First-principles data

orthorhombic Ga2 Ge1 O4 (space group Ama2), under biaxial strain of +1% in the (010) plane by r2SCAN -> longest center-to-vertex distance in the Ga coordination polyhedron 1.900 Å, relative change in the (010) interplanar spacing -0.806 %
alpha-titanium (space group P63/mmc) by r2SCAN -> mean density of states in a window of roughly ±0.4 eV centred on E_F 1.138 states/eV per atom, unscreened plasma energy averaged over polarisation directions 3.914 eV, unscreened plasma energy in the basal plane 3.858 eV, c-axis Drude plasma frequency 4.022 eV, mean ρ_0 × λ over crystal directions 12.03 10⁻¹⁶ Ω m², in-plane ρλ product 13.01 10⁻¹⁶ Ω m² [expt.: plasma energy = 2.52 eV (Drude fit by eye to infrared optical constants)]
monoclinic Hf1 Rh4 Ta3 (space group Cm) by vdW-DF3-opt2 -> mean density of states in a window of roughly ±0.2 eV centred on E_F 0.778 states/eV per atom
tetragonal O6 Ru1 Ta1 V1 (space group P42nm) by MS0 (remark: doubtful: it includes the strain energy of another functional's geometry) -> formation energy -2.27 eV/atom
CuCdGaS3 (space group Cm), +3% biaxial strain in the (001) plane by SCAN -> calculated energy gap 0.40 eV
monoclinic Cu1 Pt2 Si1 (space group C2/m) by MACE-MPA-0 (machine-learned potential) (remark: doubtful: it relaxed to a cell whose proportions differ from the given one's by over 8%) -> softest optical mode frequency at q = 0 (negative if unstable) -26.75 cm^-1
A15 Ti3Ir by r2SCAN -> mean density of states in a window of roughly ±0.2 eV centred on E_F 1.249 states/eV per atom
monoclinic ordered ZnSe0.75Te0.25 (space group Cm) by r2SCAN -> ρ 5.375 g/cm^3, mean nearest-neighbour distance 2.479 Å, cell length a 15.16 Å, unit cell dimension b 4.086 Å, cell parameter along the c axis 7.059 Å, ∠(a, c) of the conventional cell 117.7 degrees
cubic C4 Cu1 Ga1 P4 (space group P-43m) by GAM -> hole eff. mass (directional harmonic avg.) 1.303 m₀
layered lithium niobite by LDA -> formation energy -2.77 eV/atom
cubic Mo5 Ta3 (space group Im-3m) by PET-OMat-S (machine-learned potential) -> softest optical mode frequency at q = 0 (negative if unstable) 134.5 cm^-1
rhombohedral Cd2 In1 O8 Sc3 (space group R-3m), under biaxial strain of -1.2% in the (0001) plane by r2SCAN (remark: without LO-TO splitting) -> maximum zone-center phonon frequency (no LO-TO splitting) 639 cm^-1